Simulation summary

Calculations on orthorhombic DyAcSi (Pnma, No. 62) with r²SCAN yield a V/N of 29.6 A^3/atom.
Calculations on orthorhombic CaCN2 (Pnma, No. 62) with r²SCAN yield a V/N of 14.0 A^3/atom. In experiments on CaCN2 (R-3m), the volume is 14.54 Å³/atom (diffraction).
Calculations on β-SrBr2 with r²SCAN yield a V/N of 33.8 A^3/atom. In experiments on SrBr2 (P4/n), the volume is 32.22 Å³/atom (diffraction).
With r²SCAN, we obtain for rhombohedral SnSi4O(AsO4)6 (R3, No. 146) a V/N of 14.0 A^3/atom.
With r2SCAN+rVV10, we obtain for YSbSe (I4/mmm) a V/N of 25.2 A^3/atom.
Calculations on tetragonal Rb6Sr3P4S16 (P-4, No. 81) (ISPIN = 1) with r2SCAN+rVV10 yield a V/N of 27.5 A^3/atom.
With r2SCAN+rVV10, we obtain for orthorhombic SrCu2GeSe4 (Ama2, No. 40) a V/N of 23.4 A^3/atom.
Calculations on CaEu2Pt2 (P-3m1) with PBE yield a V/N of 30.3 A^3/atom.
With r²SCAN, we obtain for tetragonal ZrV2Ga4 (I4/mmm, No. 139) a V/N of 15.5 A^3/atom.
Calculations on tetragonal LaIr2Sn2 (P4/nmm, No. 129) with r²SCAN yield a V/N of 21.9 A^3/atom.
With HSE06+D3, we obtain for Pb4Sc16O19F18 (C2) a V/N of 12.2 A^3/atom.
With r²SCAN, we obtain for Ruddlesden-Popper Sr2SnO4 (I4/mmm, No. 139) a V/N of 14.8 A^3/atom.
Calculations on monoclinic TmCuS2 (P2/m, No. 10) with r²SCAN yield a V/N of 19.7 A^3/atom. Experimentally, TmCuS2 (Pnma) has a volume of 20.40 Å³/atom (diffraction).
Calculations on tetragonal W2AlB2 (P4/mbm, No. 127) with r²SCAN yield a V/N of 10.8 A^3/atom.
With r²SCAN, we obtain for tetragonal Ag2HgO2 (P4_32_12, No. 96) a V/N of 16.2 A^3/atom. Experiment gives it a volume of 16.05 Å³/atom (diffraction).
With r²SCAN, we obtain for monoclinic RaBaPt2P2 (P2_1, No. 4) a V/N of 25.8 A^3/atom.